{"compound": "Fe4CuAl5", "space_group": "P4/mmm", "method": "DFT-PBEsol", "formation enthalpy [eV atom⁻¹]": -0.4}
{"compound": "O8 S2 Sn1", "space_group": "C2/m", "method": "rev-vdW-DF2", "absorption edge at α = 10 μm⁻¹ [eV]": 3.866, "optical reflectivity at a wavelength of 589 nm [%]": 8.818, "RI at 589 nm": 1.845, "imaginary part of the refractive index at 589 nm": 0.000, "RI at 193 nm": 1.973, "imaginary part of the refractive index at 193 nm": 0.271}
{"compound": "Mo2CrRuN4", "space_group": "P-3m1", "method": "HSE12s", "calculated VBM–CBM gap [eV]": 0.0}
{"compound": "ordered Hf₀.₇₅Ti₀.₂₅O₂", "space_group": "R-3m", "method": "DFT-PBEsol", "hole effective mass mh* harmonically averaged over directions [m₀]": 0.730}
{"compound": "K1 Mg4 Sb3", "space_group": "R-3m", "method": "MACE-MPA-0 (machine-learned potential)", "formation enthalpy [eV atom⁻¹]": -0.4}
{"compound": "LiMgPdPb", "space_group": "F-43m", "method": "DFT-r2SCAN", "lowest q = 0 optical phonon frequency ν_opt (minus sign if imaginary) [cm⁻¹]": 106.4}
{"compound": "Co1 Mn1 Rh1 Si1", "space_group": "F-43m", "system": "(001) biaxial strain, ε = -3%", "method": "DFT-r2SCAN", "net magnetic moment μ [μB/atom]": 1.3}
{"compound": "C₂H₄N₂Se₂", "space_group": "P2₁/c", "method": "DFT-r2SCAN", "electron effective mass m* [m₀]": 1.10}
{"compound": "C10H22", "space_group": "P-1", "system": "at 0.5 GPa", "method": "HSE06+D3", "calculated lowest direct band-gap energy E_dir [eV]": 8.269}
{"compound": "double perovskite Ca₂CoTeO₆", "system": "FM spin arrangement", "method": "B3LYP", "net magnetic moment μ [μB/atom]": 0.3}
{"compound": "C₄H₁₀N₂O₄", "space_group": "P2₁2₁2₁", "system": "P = 8 GPa", "method": "PET-MAD-S 1.6+D3(BJ) (machine-learned potential)", "mean atomic volume [Å3/atom]": 6, "experiment": "C4H10N2O4 (P212121) at ambient pressure: volume 8.11 Å³/atom (diffraction)"}
{"compound": "Ge1 Re1 Ta1", "space_group": "P-62m", "method": "DFT-PBEsol", "ρ [g/cm^3]": 16.00, "mean NN distance [angstrom]": 2.592, "lattice parameter a [angstrom]": 7.087, "c-axis lattice parameter [angstrom]": 3.148, "mean distance d_avg of the 4 nearest atoms from the Re site [angstrom]": 2.550}